According to HSE06@PBE, ordered W0.75Mo0.25O3 [I4mm] (uniaxially strained by -2.4% along [110]) has a calculated smallest direct gap of 1.976 eV.
According to MACE-MPA-0 (machine-learned potential), AlAsLaP [P3m1] (in the unit cell of InAlPAs) (remark: without LO-TO splitting) has a highest zone-center phonon frequency of 396 cm⁻¹.
According to DFT (PBEsol), Ba2CaMoO6 [Fm-3m] has a bulk modulus of 123 GPa.
According to DFT (PBE), NaGeN [P63mc] has a formation energy of -0.13 eV per atom.
At the PET-OMat-S (machine-learned potential) level, AlBIn2N6Sc2 [Cm] (remark: without LO-TO splitting) shows a highest zone-center phonon frequency of 827 cm⁻¹.
At the PBE+D3(BJ) level, AlPS4 [P-42c] (+1.6% (001) biaxial strain) shows a calculated band gap of 2.45 eV.
According to DFT (PBEsol), Nb2O5 [Cmmm] (uniaxially strained by +2% along [001]) has a calculated smallest direct gap of 2.064 eV. Experimentally, unstrained Nb2O5 (orthorhombic T-phase, Pbam) has a band gap of 3.42 eV (powder, UV-vis spectroscopy).
At the HSE06@PBE level, a sheet of CdSn3O4 shows a calculated smallest direct gap of 2.269 eV.
At the optB88-vdW level, Pt7Si4 [Imm2] (under 2 GPa) shows a volume of 15.2 Å³ per atom.
At the EAM (force field) level, AlCo [Pmm2] (uniaxially strained by -2.25% along [001]) (remark: doubtful: it relaxed to a cell whose proportions differ from the given one's by over 8%) shows a volume of 11.8 Å³ per atom.
At the optB88-vdW level, ordered Sn0.2Si0.8C [P3m1] shows a hole mass (harmonic mean over directions) of 0.607 m_e.
At the PET-OMat-S+D3(BJ) (machine-learned potential) level, 3R-CuInO2 (uniaxial strain ∥ [0001]: -3%, transverse dimensions constant) shows an energy relative to the unstrained cell of 12.93 meV/atom and a uniaxial stress, positive in tension of -10.29 GPa.
At the DFT (PBEsol) level, Ca2HfRuO6 [C2/m] shows a volume of 12.0 Å³ per atom.
At the PBE+D3(BJ) level, S4Se2Sn2Ta [P3m1] shows a volume of 22.1 Å³ per atom.
At the AM05 level, MgSiN2 [R3m] shows a mean electron effective mass of 0.26 electron masses.
At the DFT (PBEsol) level, CaO6SrTi2 [P4/mmm] shows a formation energy of -3.22 eV per atom.